Ga2SSe in P63mc, hexagonal (-1% uniaxial strain along [1-100]) was studied in PBEsol+D3, where its hole effective mass mh* harmonically averaged over directions equals 0.295 m0, its strain energy equals 0.756 meV/atom and its uniaxial stress (+ tensile, − compressive) equals -0.971 GPa. GeSi7 in R3 was studied in GGA-PBEsol, where its length of lattice vector a equals 9.410 Å, its length of lattice vector c equals 5.751 Å, its theoretical density equals 3.041 g cm⁻³, its nearest-neighbor distance averaged over all atoms equals 2.352 Å, its d_min(Ge–first shell) equals 2.405 Å and its maximum first-shell Ge–neighbour separation r_max equals 2.427 Å. CNTaV in P3m1, trigonal (+3% biaxial strain in the (10-10) plane) was studied in GGA-PBE, where its average volume per atom equals 10.7 Å^3/atom. karrooite (magnesium dititanate) (+1% biaxial strain in the (100) plane) was studied in r²SCAN, where its maximum first-shell O–neighbour separation r_max equals 2.220 Å and its strain along the (100) plane normal equals -0.802 %. Na5Cl3Br2 in Immm was studied in PET-OMat-S (machine-learned potential), where its enthalpy of formation equals -1.84 eV atom⁻¹. Ni3Sb2Sn2 in Cm, monoclinic (-2.4% biaxial strain in the (001) plane) was studied in r²SCAN, where its average DOS within approximately ±0.2 eV of the Fermi level equals 0.373 states/eV per atom. tetragonal bismuth(III) oxychloride (-1% uniaxial strain along [001]) was studied in DFT-LDA, where its average volume per atom equals 17.6 Å^3/atom. Measurements on unstrained BiOCl (P4/nmm) find a volume of 18.49 Å³/atom (293 K, diffraction). Within GGA-PBE, CsOs2O6 in Fd-3m (+3% biaxial strain in the (001) plane, other dimensions held) is found to have an average DOS within approximately ±0.4 eV of the Fermi level of 0.677 states/eV per atom, a strain energy of 25.37 meV/atom and a ⟨σ∥⟩ (tension positive) of 8.452 GPa. Within GGA-PBE, Al2B2MnV in Amm2, orthorhombic (remark: doubtful: it includes the strain energy of another functional's geometry) is found to have an enthalpy of formation of -0.43 eV atom⁻¹. GeI3Tl in R3m, rhombohedral (+1.6% uniaxial strain along [0001]) was studied in r²SCAN, where its average electron effective mass equals 0.36 m0. Within DFT-LDA, chalcopyrite copper aluminium disulphide in I-42d, tetragonal (+2% uniaxial strain along [001], other dimensions held) is found to have a strain energy of 2.855 meV/atom and a uniaxial stress (+ tensile, − compressive) of 2.542 GPa. Within GLLB-SC, MgS3SeZn3 in Pm, monoclinic is found to have an average electron effective mass of 0.20 m0.